First-principles data

When unstrained La2O2S (P-3m1) is measured, the electronic permittivity is 4.67. When unstrained La2O2S (hexagonal, P-3m1) is measured, the refractive index is 2.2 (single crystal).
Q: What does DFT (PBE) give for hexagonal La2O2S ([11-20]–[1-100] shear strain: +4.5%)?
A: The minimum optical phonon frequency ω_min at the Γ point (imaginary modes negative) is 97.57 1/cm, the direction-averaged optical dielectric constant is 5.242 and the static refractive index n(0) averaged over directions is 2.290.